Computed values

| Formula | Space group | Functional | Volume per atom [Å3/atom] | measured |
|---|---|---|---|---|
| LuH2O2Cl | P2_1/m | PBEsol | 11.2 | volume 11.46 Å³/atom (140 K, diffraction) |
| Ag3AuCu | C2/c | r2SCAN | 16.3 | - |
| InNiY | P-62m | PET-OMat-S (machine-learned potential) | 20.3 | - |
| MnV2Ti | Immm | MACE-MPA-0 (machine-learned potential) | 13.4 | - |
| Pt2Pd2Fe | Cm | HSE06 | 14.8 | - |
| Y4Ni6TlInGe8 | I-42m | HSE12 | 17.1 | - |
| Mg2TiSiN4 | Pmn21 | PBEsol | 11.5 | - |
| K2Al2Se3S | P1 | PET-OMat-S (machine-learned potential) | 30.7 | - |